| compound | space group | system | theory | remark | result | measured |
|---|---|---|---|---|---|---|
| wurtzite aluminum arsenide | - | - | MACE-MPA-0 (machine-learned potential) | - | formation energy from the elements -0.5 eV per atom | AlAs (cubic, F-43m): formation enthalpy -116.3 kJ/mol (298 K) |
| Ba₃O₉Ru₂Zr | P6₃/mmc, hexagonal | (0001)-plane biaxial strain: -2.4% | DFT (PBEsol) | doubtful | strain energy 13.82 meV/atom | - |
| ordered WS₀.₅Se₁.₅ | P3̄m1, trigonal | - | hybrid DFT (HSE06) | - | calculated electronic band gap 1.1 eV | - |
| BaI₃Rb | Pnma, orthorhombic | - | B3LYP | - | calculated electronic band gap 5.0 eV | - |
| ordered In₀.₅Ga₀.₂₅Al₀.₂₅N | P4̄m2, tetragonal | - | SevenNet-l3i5 (machine-learned potential) | - | formation energy from the elements -0.4 eV per atom | - |
| MoNbSe₈W₂ | Pmm2, orthorhombic | - | PET-OMat-S (machine-learned potential) | doubtful: it includes the strain energy of another functional's geometry | formation energy from the elements -0.6 eV per atom | - |
| ordered YSc₀.₅Al₀.₅N₂ | R3̄m, rhombohedral | 40% unlike-species pairs, R3m ordering | DFT (PBEsol) | - | volume per atom 12 A^3/atom | - |
| α-tungsten(VI) oxide | P4/nmm, tetragonal | (110)-plane biaxial strain: -1.5% | DFT (PBE) | - | volume per atom 14 A^3/atom | unstrained WO3 (P4/nmm): volume 13.83 Å³/atom (diffraction) |
| AlCu₂Pt | R3̄m, rhombohedral | - | DFT (PBE) | - | basal-plane resistivity scaling figure of merit (ρ0λ) 6.988 10⁻¹⁶ Ω m²; ρ0λ along c 19.03 10⁻¹⁶ Ω m² | - |
| AsGa₃PSb | Imm2, orthorhombic | - | r²SCAN+rVV10 | - | volume per atom 24 A^3/atom | - |
| LuSiGeNbO8 | I-4m2 | - | DFT (r2SCAN) | - | wavenumber of the lowest-lying optical phonon at the Brillouin zone centre (negative if imaginary) 109.7 cm^-1; one-third of the trace of the high-frequency dielectric tensor 4.349; directionally averaged long-wavelength refractive index 2.085; double refraction (ne − no) 0.084 | - |
| rutile tellurium dioxide | - | - | DFT (PBE) | - | VRH shear modulus G 49.42 GPa; E_VRH 133.2 GPa; single-crystal elastic constant C11 168.6 GPa; single-crystal elastic constant C12 130.2 GPa; single-crystal elastic constant C13 119.0 GPa; single-crystal elastic constant C33 247.5 GPa | TeO2 (P41212): Young's modulus 45 GPa; TeO2 (tetragonal, P41212): shear modulus 18.99 GPa (298 K, Hill average from single-crystal constants, ultrasonic pulse) |